At the r2SCAN0 level, phenacite (Be₂SiO₄) shows a calculated lowest direct bandgap of 9.22 eV, a density of 3.02 g/cc and an energy above the lowest-energy combination of other phases of -13 meV/atom. Experimentally, Be2SiO4 (R-3) has a band gap of 8.5 eV (single crystal, 300 K, estimate from VUV reflection and luminescence excitation spectra) and a density of 2.98 g/cm³ (phenacite).